Computed values

Crystal	Symmetry	System	Method	Equilibrium volume V_0 (GGA-PBE) [A^3/atom]	PBE formation energy [eV/atom]	lab value
Cd₃K₈Li₈S₁₁	I4̄m2, No. 119	compare: mixture	DFT (PBE)	22.73	-1.114	-
PaB12	Fm-3m	compare: mixture	DFT (PBE)	8.11	-0.303	-
CsF₇HfRb₂	P4/mbm, No. 127	compare: mixture	DFT (PBE)	21.03	-3.279	-
Cu3AsS4	I-42m	compare: mixture	DFT (PBE)	18.76	-0.211	Cu3AsS4 (Pmn21): volume = 18.27 Å³/atom (diffraction); Cu3AsS4 (enargite, Pmn21): formation enthalpy = -179 kJ/mol, or -0.2319 eV/atom (298.15 K)
Ti₃O₅ (trititanium pentoxide)	C2/m, No. 12	compare: mixture	DFT (PBE)	10.86	-2.940	Ti3O5 (Cmcm): volume = 10.77 Å³/atom (diffraction); Ti3O5 (α): formation enthalpy = -2456 kJ/mol (298 K)
BiTe (bismuth monotelluride)	P3̄m1, No. 164	compare: elements	DFT (PBE)	36.31	-0.201	volume = 33.94 Å³/atom (diffraction), formation enthalpy = -34 kJ/mol (298 K, EMF of concentration cells)
Ca₃WO₆ (tricalcium tungstate)	P2₁/c, No. 14	compare: structure	DFT (PBE)	13.16	-2.812	volume = 12.91 Å³/atom (diffraction), formation enthalpy = -2930.5 kJ/mol (298 K)
Ge₂LiLuO₆	P3̄1c, No. 163	compare: mixture	DFT (PBE)	10.48	-2.182	-
Be₅C₃K₂N₈	Pmm2, No. 25	compare: mixture	DFT (PBE)	14.18	-0.656	-
F₆SnTh	P3, No. 143	compare: mixture	DFT (PBE)	17.66	-3.389	-
K4Ta3NbO12	R-3m	compare: mixture	DFT (PBE)	15.18	-2.595	-
AcPdSSe₂Y	Cmcm, No. 63	compare: mixture	DFT (PBE)	23.73	-1.725	-